Computed values

AlPO$_{4}$ (P2/c) was studied in r2SCAN meta-GGA, where its mean distance d$_{avg}$ of the 6 nearest atoms from the P site equals 1.713 Å.

Within BEEF-vdW, the potassium aluminum selenide KAlSe$_{2}$ (R$\bar{3}$m) (remark: without LO-TO splitting) is found to have a highest-frequency Γ mode without LO–TO splitting of 348 cm-1.

Within MACE-MPA-0 (machine-learned potential), RuCoNiAl3 (P4mm) (-2% biaxial strain in the (110) plane) is found to have a cell volume per atom of 12.1 A^3/atom.

the mercury lead sulfide HgPbS$_{2}$ (P$\bar{4}$m2) (at a pressure of 1.5 GPa) was studied in N12 (remark: without LO-TO splitting), where its highest-frequency Γ mode without LO–TO splitting equals 264 cm-1.

Within HSE06 hybrid DFT, intermetallic V$_{4}$MoAl (P4/mmm) is found to have a cell volume per atom of 13.7 A^3/atom.

Within optB88-vdW, the hafnium zirconium niobium nitride HfZrNbN$_{3}$ (P6$_{3}$mc) is found to have an electronic density of states near the Fermi level (within about 0.4 eV) of 0.243 states/eV per atom.

Within HSE06 hybrid DFT, B$_{4}$PAsSb$_{2}$ (I$\bar{4}$2m) (+3% biaxial strain parallel to (001)) is found to have a calculated band-gap energy of 1.04 eV.

Hg$_{2}$SnGeAs$_{3}$P (P1) was studied in r2SCAN meta-GGA, where its cell volume per atom equals 26.1 A^3/atom.

SrBe2As2 (I4/mmm) was studied in DFT (PBEsol), where its electron band mass equals 0.59 m_e.

the sodium indium phosphide Na$_{3}$InP$_{2}$ (Ibam) was studied in MACE-MPA-0 (machine-learned potential), where its cell volume per atom equals 25.5 A^3/atom. As measured, Na3InP2 (P21/c) has a volume of 22.15 Å³/atom (diffraction).

BaAu2HfSe3S (P1) (on the lattice of BaAg2HfSe3S) was studied in DFT (PBEsol) (remark: doubtful), where its static dielectric constant κ equals 14.8.

Within HISS+SOC, intermetallic NbMo$_{2}$ (Cmcm) (at a pressure of 6 GPa) is found to have an electronic density of states near the Fermi level (within about 0.2 eV) of 0.352 states/eV per atom.